Calculated properties

lithium gallate (Pna2_1) / PBE / c33: 151 GPa / c44: 48.8 GPa / c66: 50.8 GPa
CaFeSi2O6 (C2/c) / PBE+D3 / c33: 238 GPa / c44: 48.6 GPa / c66: 64.4 GPa
half-Heusler BiPdGd / vdW-DF2 / c33: 89.4 GPa / c44: 25.9 GPa / c66: 25.9 GPa
cubic cadmium sulfide (F-43m) / rVV10 / c33: 66.4 GPa / c44: 22.8 GPa / c66: 22.8 GPa
barite-type strontium sulfate / r2SCAN+D3 / c33: 134 GPa / c44: 3.9 GPa / c66: 28.5 GPa
BIBO (bismuth triborate) / r2SCANh / c33: 134 GPa / c44: 14.4 GPa / c66: 74.3 GPa
galaxite (manganese aluminate) / BEEF-vdW / c33: 247 GPa / c44: 96.9 GPa / c66: 96.9 GPa; vs experimental value: C44 = 124.9 GPa (single crystal, Brillouin scattering)
perovskite samarium scandate / HSE06+D3 / c33: 312 GPa / c44: 93.7 GPa / c66: 115 GPa
B1 silver bromide / BLYP / c33: 37.9 GPa / c44: 8.9 GPa / c66: 8.9 GPa; vs experimental value: C44 = 7.3 GPa (single crystal, 298 K)
strontium nitrate (Pa-3) / vdW-DF3-opt2 / c33: 48.5 GPa / c44: 20.1 GPa / c66: 20.1 GPa; vs experimental value: C44 = 15.9 GPa (293 K, ultrasonic)
hcp scandium / PBE+D3 / c33: 108 GPa / c44: 32.8 GPa / c66: 34.5 GPa; vs experimental value: C33 = 107 GPa (hexagonal, single crystal, 298 K), C44 = 27.5 GPa (single crystal, 300 K), C66 = 26.8 GPa (hcp, single crystal, 298 K)
Co3O4 (Fd-3m) / r2SCAN0 / c33: 305 GPa / c44: 126 GPa / c66: 126 GPa
diamond cubic Si (Fd-3m) / r2SCANh / c33: 171 GPa / c44: 83.4 GPa / c66: 83.4 GPa; vs experimental value: C33 = 165.7 GPa (single crystal, literature standard; sample axes, axes 1 and 2 not cube axes), C44 = 79.6 GPa (single crystal, 298 K, adiabatic)
cubic perovskite KMnF3 (Pm-3m) / r2SCANh / c33: 134 GPa / c44: 25.8 GPa / c66: 25.8 GPa; vs experimental value: C44 = 25.6 GPa (perovskite, single crystal, 298 K, Brillouin light scattering)
AlNb4C3 (P6_3/mmc) / AM05 / c33: 365 GPa / c44: 173 GPa / c66: 161 GPa
defect stannite In2HgTe4 / RPBE / c33: 24.6 GPa / c44: 12.7 GPa / c66: 18.8 GPa; vs experimental value: C33 = 44.7 GPa (defect stannite, single crystal, ultrasonic pulse superposition), C44 = 21.4 GPa (defect stannite, single crystal, 77 K or room temperature, ultrasonic pulse superposition), C66 = 24.1 GPa (defect stannite, single crystal, 77 K, ultrasonic)
Tb3Fe5O12 (Ia-3d) / HSE06 / c33: 275 GPa / c44: 78.8 GPa / c66: 78.8 GPa
silver (Fm-3m) / HSE06 / c33: 105 GPa
chalcopyrite CuGaTe2 (I-42d) / r2SCAN+D3 / c33: 81.8 GPa / c44: 38.5 GPa / c66: 38.9 GPa
eitelite Na2MgC2O6 / BLYP / c33: 84.8 GPa / c44: 16.1 GPa / c66: 57.6 GPa
CuH (P63mc) / rev-vdW-DF2 / c33: 151 GPa / c44: 33.0 GPa / c66: 32.3 GPa
magnesium plumbide (Fm-3m) / rev-vdW-DF2 / c33: 62.3 GPa / c44: 27.5 GPa / c66: 27.5 GPa; vs experimental value: C44 = 30.9 GPa
K2CaC2O6 (R-3m) / HSE06+D3 / c33: 56.8 GPa / c44: 13.8 GPa / c66: 45.5 GPa
gillespite I (FeBaSi4O10) / r2SCAN / c33: 94.3 GPa / c44: 19.1 GPa / c66: 46.0 GPa